1. cubic potassium hexachlorotellurate (space group Fm3̄m), at p = 4 GPa: GW (G₀W₀@PBE) theoretical band gap 3.40 eV
2. trigonal TiSSe (space group P3̄m1), ε = +2% along [11̄00], all other strain components zero: PBE+D3(BJ) theoretical band gap 0.00 eV
3. hexagonal CuIn₂SnO₆ (space group P6̄m2): revPBE theoretical band gap 0.00 eV
4. trigonal Ga₄SeS₃ (space group P3m1), +1.5% isotropic strain within the (0001) plane: GW (G₀W₀@PBE) theoretical band gap 2.05 eV
5. tetragonal HfZr₂GeO₈ (space group I4̄), under biaxial strain of +1% in the (001) plane, other dimensions fixed: HSE06@PBE theoretical band gap 6.16 eV
6. CoPtIr2Si4 (space group Pm): PBE theoretical band gap 0.00 eV
7. trigonal Ga₅AlAs₅Bi (space group P3m1): HSE03 theoretical band gap 0.00 eV
8. rhombohedral sodium niobate (space group R3c): GW (G₀W₀@PBEsol) theoretical band gap 4.27 eV [experiment: NaNbO3 (Pbcm): band gap 3.48 eV]
9. antifluorite lithium telluride: GW (G₀W₀@LDA) theoretical band gap 3.73 eV
10. AlB5P6 (space group P-62m), at 2 GPa: GFN1-xTB (tight binding) theoretical band gap 0.21 eV
11. MgCoO2 (space group Pmc21), -2.25% biaxial strain in the (001) plane, other dimensions held: PBEsol theoretical band gap 0.42 eV
12. hexagonal Hg₂AsF (space group P6̄m2), -1.5% isotropic strain within the (0001) plane: PBE+D3(BJ) theoretical band gap 0.00 eV
13. bromellite (beryllium oxide): GW (G₀W₀@PBEsol) theoretical band gap 10.37 eV [experiment: band gap 10.6 eV (wurtzite)]
14. orthorhombic As₂CO₅ (space group Imm2), with the lattice vectors of Sb₂CO₅: r²SCAN (remark: doubtful: so small a gap may close between the k-points) theoretical band gap 0.07 eV
15. Ca2BiTaO6 (space group I4/m): PBE theoretical band gap 2.41 eV
16. tetragonal CuInO₂ (copper indium oxide) (space group P4mm): r²SCAN theoretical band gap 0.00 eV
17. monoclinic In₃AlSb₄ (space group Pm), +2% strain applied along the [100] axis: PBEsol theoretical band gap 0.00 eV
18. orthorhombic Hf₂Si₂Ge₃C (space group Fmm2): rev-vdW-DF2 theoretical band gap 0.00 eV
19. monoclinic InScO₃ (space group C2/m): r²SCAN theoretical band gap 3.56 eV
20. rhombohedral Cd₄MnS₅ (space group R3m), -1% isotropic strain within the (0001) plane: LDA theoretical band gap 0.00 eV
21. cubic Be₄TeO₇ (space group F4̄3m): PBE theoretical band gap 1.16 eV
22. As₂SeS₂, sheet: PBE theoretical band gap 1.99 eV
23. monoclinic TaMoS₄ (space group Pm): rev-vdW-DF2 theoretical band gap 0.00 eV
24. tetragonal Sn (tin) (space group P4/nmm), ε = +2% along [001], all other strain components zero: LAK (remark: doubtful) theoretical band gap 0.00 eV [experiment: unstrained Sn (α): band gap 0.0 eV (0 K, direct)]